First-principles data

ordered In0.4Al0.6P0.4As0.6 in R3m, at p = 2 GPa; DFT-HSE06; calculated band gap 1.5 eV
Ta2MoCN2 in P-6m2; DFT-PBEsol; formation energy -0.8 eV/atom
M-YTaO4; HSE06@PBE; calculated band gap 6.0 eV [lab value: band gap 5.0 eV (transmittance)]
Sc3LuN in Pm-3m; DFT-PBEsol; bulk modulus 86 GPa
NbWTe4 in P-3m1; rev-vdW-DF2; V/N 26 A^3/atom
Lu2Gd2C7 in P21/c; PBE+U; lattice parameter a 3.680 Å; cell length b 13.73 Å; lattice constant c 6.504 Å; interaxial angle β in the conventional cell 106.3 deg
C3Si in P-4m2, (001) plane strained biaxially by -1%; DFT-PBEsol; total (electronic + ionic) dielectric constant 9
Ba2TiPbO6 in Amm2; HSEsol; calculated band gap 1.7 eV
BiVSe4 in P2_1/m, P21 before optimization; PET-OMat-S (machine-learned potential); elastic-constant Debye temperature TD 87.18 K
VSe in Fm-3m, input structure in space group R-3m; DFT-PBEsol (remark: not the ground state); electronic DOS in a window of about ±0.2 eV centered on the Fermi energy 1.500 states/eV per atom; average electron speed at the Fermi level 2.019 10⁵ m/s; spin polarization near the Fermi level 83.37 %; maximum local spin moment 2.347 Bohr magnetons; energy relative to the rock-salt phase -0.35 meV atom⁻¹
LiBiI4 in C2/m; GW (G₀W₀@PBE); calculated band gap 2.9 eV
WReS3Se in P3m1; optB88-vdW; formation energy -0.7 eV/atom
ordered Hf0.5Ti0.5O2 in P-4m2; BLYP (remark: doubtful); effective mass of electrons 1.06 mₑ
GeC7 in P-43m, (001) plane strained biaxially by -1%; HSEsol; calculated direct band gap 3.285 eV
ordered Hf0.5Zr0.5Se2 in I-4m2, at p = 3 GPa; DFT-PBEsol; lattice parameter a 5.223 Å; lattice constant c 10.37 Å; ρ 6.874 g cm⁻³; nearest-neighbor distance averaged over all atoms 2.611 Å; shortest Hf nearest-neighbour distance 2.610 Å; longest Hf–X distance (X = first-shell neighbor) 2.612 Å
NaSn3 in Pm-3m, ε_[001] = -2.4%, uniaxial; DFT (LDA) (remark: doubtful); average electron speed at the Fermi level 7.444 10⁵ m/s; strain energy 1.642 meV atom⁻¹
MnFeBr4, ultrathin sheet, in-plane uniaxial ε = +1%, ⊥ shortest lattice translation; DFT-PBEsol; WF 5.2 eV
T2-phase NaNbO3; DFT-PBEsol; lattice parameter a 5.477 Å; lattice constant c 3.953 Å; ρ 4.590 g cm⁻³; nearest-neighbor distance averaged over all atoms 2.082 Å; shortest Nb nearest-neighbour distance 1.977 Å; longest Nb–X distance (X = first-shell neighbor) 1.977 Å [lab value: a = 5.564, c = 3.943 Å (phase II, tetragonal, 873 K); NaNbO3 (Pbcm): density 4.57 g/cm³ (theoretical (X-ray) density)]
CoAg2Al in P3m1, at p = 10 GPa; DFT-r2SCAN; calculated band gap 0.0 eV
SnGeSiN4 in Pm; DFT-PBE; effective mass of electrons 0.30 mₑ
Sn3N4 in I-43d; DFT-PBE (remark: doubtful); harmonic average of the effective mass of holes over crystal directions 2.441 mₑ
Rb2CaH4 in I4/mmm, (110) plane strained biaxially by -2%; PET-MAD-S 1.6 (machine-learned potential); lowest zone-center optical phonon frequency (negative if imaginary) 60.59 cm^-1
YInAl2O6 in R32, at the lattice parameters of LaYAl2O6; DFT-PBE; nearest-neighbor distance averaged over all atoms 1.994 Å; In-site bond length averaged over the 3 nearest neighbours 2.149 Å
rocksalt BN; rSCAN (remark: doubtful: it includes the strain energy of another functional's geometry); structural energy difference relative to the P63/mmc form 1951 meV atom⁻¹